{"formula": "Cd2ZnSe3", "sg": "Imm2", "case": "Cu on the Cd site (CuCd), 1 in 10", "xc": "PBEsol", "theoretical widest gap in the density of states around E_F [eV]": 0.519, "theoretical ε(lowest unoccupied) − ε(highest occupied) [eV]": 0.000, "experiment": "undoped Cd2ZnSe3 (alloy, P63mc): band gap 1.99 eV (295 K, photoluminescence)"}
{"formula": "VMoSi", "sg": "P-62m", "xc": "PBEsol", "bulk modulus [GPa]": 232}
{"formula": "ZrFe3B2", "sg": "P6/mmm", "case": "S substituting for B, 1 in 12", "xc": "r2SCAN", "mean density of states in a window of roughly ±0.4 eV centred on E_F [states/eV per atom]": 0.623, "DOS spin polarization near E_F [%]": -42.38, "net magnetic moment of the simulation cell (spin only) [Bohr magnetons]": 18.77, "largest local spin magnetic moment μ_spin [Bohr magnetons]": 1.350}
{"formula": "Ba2Pt", "case": "film, in (11-20) orientation,, about 9 Å thick, with Co for the outermost Pt", "xc": "PBEsol", "WF [eV]": 2.19}
{"formula": "Ag3Zn4Al2", "sg": "C2/m", "case": "Pt substituting for Ag (next to 2 Ag, 4 Al and 6 Zn), 1 in 12", "xc": "r²SCAN-L", "remark": "doubtful: it includes the strain energy of another functional's geometry", "substitution energy E_sub [eV]": -1.70}
{"formula": "Fe12B5Si", "sg": "Immm", "case": "neutral Fe vacancy (3-fold site), 36-atom cell, from the pure elements", "xc": "PBEsol", "remark": "doubtful: the run may have ended in a false, metastable or unconverged electronic or spin state", "E_f [eV]": 2.07}
{"formula": "NiSiO3", "sg": "C2/c", "xc": "HSE06", "separation of the closest pair of atoms [Å]": 1.598}
{"formula": "NiAu2In(100) surface", "sg": "I4/mmm", "case": "6.1 Å film", "xc": "PBEsol", "E_surf [J m-2]": 1.20}
{"formula": "Ta2Ru3(110) surface", "sg": "I4/mmm", "case": "6.7 Å film", "xc": "r2SCAN", "⟨d_NN⟩ [Å]": 2.583, "film thickness (nucleus to nucleus) [Å]": 4.546, "separation of the closest pair of atoms [Å]": 2.524}
{"formula": "BaAg4Zn4", "sg": "I4/m", "xc": "SG4", "remark": "doubtful: it includes the strain energy of another functional's geometry", "formation enthalpy [eV per atom]": -0.07}
{"formula": "rock-salt TiN", "sg": "Fm-3m", "case": "Rh substituting for Ti, 1 in 16", "xc": "PET-OMAD-S (machine-learned potential)", "substitution energy E_sub [eV]": 5.84}
{"formula": "AuZn5", "sg": "P-62m", "xc": "rMS-RPBEl", "remark": "doubtful: it includes the strain energy of another functional's geometry", "formation enthalpy [eV per atom]": -0.13}